1. CsMnO4 in Pnma: r²SCAN band-gap shift per unit pressure -44.8 meV/GPa, calculated derivative of the band gap with respect to ln V 0.73 eV, calculated derivative of the smallest direct gap with respect to ln V 0.69 eV, B 16.3 GPa
2. Na2BaPa2O7 in I4/mmm: r²SCAN band-gap shift per unit pressure 5.6 meV/GPa, calculated derivative of the band gap with respect to ln V -0.44 eV, calculated derivative of the smallest direct gap with respect to ln V -0.17 eV, B 78.3 GPa
3. Y6MnGe2S14 in P3: r²SCAN band-gap shift per unit pressure 14.4 meV/GPa, calculated derivative of the band gap with respect to ln V -0.88 eV, fractional change in magnetic moment per fractional change in volume 0.00, B 61.4 GPa
4. Mn2P3O10 in P21/m: r2SCAN+U band-gap shift per unit pressure 3.0 meV/GPa, calculated derivative of the band gap with respect to ln V -0.28 eV, calculated derivative of the smallest direct gap with respect to ln V -0.32 eV, fractional change in magnetic moment per fractional change in volume 0.12, B 91.1 GPa
5. BaSrNbWO6 in F-43m: r2SCAN+U band-gap shift per unit pressure -29.5 meV/GPa, calculated derivative of the band gap with respect to ln V 5.13 eV, calculated derivative of the smallest direct gap with respect to ln V 3.86 eV, fractional change in magnetic moment per fractional change in volume 0.52, B 174 GPa
6. NbN in I41md: r²SCAN band-gap shift per unit pressure -3.8 meV/GPa, calculated derivative of the band gap with respect to ln V 1.27 eV, calculated derivative of the smallest direct gap with respect to ln V -0.58 eV, B 331 GPa; vs experiment: NbN (hexagonal epsilon, P63/mmc): bulk modulus = 373 GPa (ceramic, 300 K, ultrasonic measurements)
7. Mg2Mn3O8 in Pmn21: r2SCAN+U band-gap shift per unit pressure 17.2 meV/GPa, calculated derivative of the band gap with respect to ln V -2.63 eV, calculated derivative of the smallest direct gap with respect to ln V -2.83 eV, fractional change in magnetic moment per fractional change in volume 0.33, B 152 GPa
8. La2CoCrO6 in R-3: r2SCAN+U band-gap shift per unit pressure 2.0 meV/GPa, calculated derivative of the band gap with respect to ln V -0.38 eV, calculated derivative of the smallest direct gap with respect to ln V -0.38 eV, fractional change in magnetic moment per fractional change in volume 0.99, B 188 GPa
9. CrV2O4 in I41/a: r2SCAN+U band-gap shift per unit pressure -3.7 meV/GPa, calculated derivative of the band gap with respect to ln V 0.53 eV, calculated derivative of the smallest direct gap with respect to ln V 0.11 eV, fractional change in magnetic moment per fractional change in volume 0.06, B 143 GPa
10. beta-SeO2 in Pmc21: r2SCAN+rVV10 band-gap shift per unit pressure 40.3 meV/GPa, calculated derivative of the band gap with respect to ln V -1.06 eV, calculated derivative of the smallest direct gap with respect to ln V -0.35 eV, B 26.4 GPa
11. C5H4BrClCuN in P21/c: r2SCAN+rVV10 band-gap shift per unit pressure 40.3 meV/GPa, calculated derivative of the band gap with respect to ln V -0.59 eV, B 14.8 GPa
12. La6CrGe2S14 in P1: r²SCAN band-gap shift per unit pressure -13.6 meV/GPa, calculated derivative of the band gap with respect to ln V 0.86 eV, calculated derivative of the smallest direct gap with respect to ln V 0.88 eV, fractional change in magnetic moment per fractional change in volume 0.08, B 63.3 GPa
13. Ba2GdNbO6 double perovskite in I4/m: r²SCAN band-gap shift per unit pressure -3.5 meV/GPa, calculated derivative of the band gap with respect to ln V 0.48 eV, calculated derivative of the smallest direct gap with respect to ln V 0.34 eV, fractional change in magnetic moment per fractional change in volume 0.02, B 140 GPa
14. Cs2SnF6 in P-3m1: r²SCAN band-gap shift per unit pressure 89.9 meV/GPa, calculated derivative of the band gap with respect to ln V -2.21 eV, calculated derivative of the smallest direct gap with respect to ln V -2.27 eV, B 24.6 GPa
15. K6CdO4 in P63mc: r²SCAN band-gap shift per unit pressure 88.6 meV/GPa, calculated derivative of the band gap with respect to ln V -3.45 eV, calculated derivative of the smallest direct gap with respect to ln V -3.55 eV, B 38.9 GPa
16. monoclinic Gd2W3O12: r²SCAN band-gap shift per unit pressure 15.2 meV/GPa, calculated derivative of the band gap with respect to ln V -1.15 eV, calculated derivative of the smallest direct gap with respect to ln V -0.85 eV, fractional change in magnetic moment per fractional change in volume 0.01, B 75.6 GPa